Calculated properties

compound & space group & case & expt. & theory & remark & result \\
\hline
SnSi3O8 & P3m1 & - & - & LDA & - & electron effective mass m* 0.77 m_e \\
zinc-blende Sn0.5Ge0.5 & - & - & - & r²SCAN+rVV10 & - & cell volume per atom 29 Å³/atom \\
SiC & P3m1 & +3% strain applied along the [0001] axis & unstrained SiC (3C, F-43m): smallest direct gap = 5.8 eV (X5v-X1c critical point transition, assigned with band calculation, reflectivity) & HSE06@PBE & - & calculated Eg (direct) 3.908 eV \\
intermetallic AuCu3Sn4 & C2 & - & - & r²SCAN+rVV10 & - & electronic DOS in a window of about ±0.4 eV centered on the Fermi energy 0.313 states/eV per atom \\
ZnSiS3 & R3c & - & - & WC & - & E_form -0.6 eV atom⁻¹ \\
Sr2Br3I & P-6m2 & - & - & GLLB-SC & - & electron effective mass m* 0.45 m_e \\
TiS2 & - & sheet, on the lattice of SnS2 & - & rev-vdW-DF2 & - & electron effective mass m* 0.29 m_e \\
CuAu-ordered GaP0.5As0.5 & P-4m2 & - & GaP0.5As0.5 (alloy, F-43m): smallest direct gap = 2.04 eV (polycrystal, 1e+17 carriers per cm³, 300 K, electroreflectance) & GW (G0W0 from PBE) & - & calculated Eg (direct) 1.662 eV \\
ordered Hf0.5Ti0.5Si & Pmc21 & -2% strain applied along the [010] axis & - & WC & - & electronic DOS in a window of about ±0.2 eV centered on the Fermi energy 0.260 states/eV per atom \\
Mg2Co3Ni3C2 (magnesium cobalt nickel carbide) & P-4m2 & under biaxial strain of +3% in the (001) plane & - & LDA & - & lattice strain perpendicular to the (001) planes -1.588 % \\
cubic LaCoO3 & Pm-3m & at 1.5 GPa & LaCoO3 (R-3c) at ambient pressure: band gap = 0.3 eV (at an unstated temperature, by optical conductivity) & PBEsol & - & calculated electronic band gap 0.0 eV \\
MnTe (manganese telluride) & P63/mmc & at a pressure of 4 GPa & - & revPBE & - & magnetic moment 0.0 μ_B/atom \\
ZrTiO4 & I-4m2 & +3% biaxial strain in the (001) plane & - & WC & - & cell volume per atom 13 Å³/atom \\
AlGa5P4As2 & Cm & under biaxial strain of -1.5% in the (100) plane & - & GFN1-xTB (tight binding) & - & strain energy per atom 3.263 meV/atom; mean biaxial stress (tension positive) -1.560 GPa \\
VMoC2 (vanadium molybdenum carbide) & R-3m & - & - & PET-OMat-S (machine-learned potential) & - & lowest optical-branch frequency at the BZ center (negative for an imaginary mode) -61.35 1/cm \\
ZrHfO4 & R-3m & on the lattice of ZrTiO4 & - & PBEsol & - & average nearest-neighbor distance ⟨dNN⟩ 2.115 Å; average distance from the Hf site to its 8 nearest neighbors 2.129 Å \\
Sc2InP3 (scandium indium phosphide) & P-6m2 & - & - & PBEsol & - & electronic DOS in a window of about ±0.2 eV centered on the Fermi energy 0.201 states/eV per atom \\
ZnCr2O4 (zinc chromium oxide) & Fd-3m & - & - & PBEsol & not the ground state & largest atomic spin magnetic moment 2.395 μB \\
Si2CGe & P3m1 & -3.6% strain along the [0001] axis, no transverse cell relaxation & - & PBEsol & - & lowest optical-branch frequency at the BZ center (negative for an imaginary mode) 80.73 1/cm \\
GaAl5P6 (gallium aluminum phosphide) & P3m1 & - & - & HSE06@PBE & - & calculated electronic band gap 2.3 eV \\
Sn2PbSi & P3m1 & - & - & PET-MAD-S 1.6 (machine-learned potential) & - & E_form 0.2 eV atom⁻¹ \\
Zr2Ti4NbN7 (zirconium titanium niobium nitride) & R-3m & - & - & PET-OMAD-S (machine-learned potential) & - & cell volume per atom 10 Å³/atom \\
In2Tl2IClBr2 & P4mm & -1.2% strain applied along the [110] axis & - & PBE & - & calculated electronic band gap 1.5 eV \\
WTe2 (tungsten telluride) & R3m & - & - & optB88-vdW & - & cell volume per atom 27 Å³/atom \\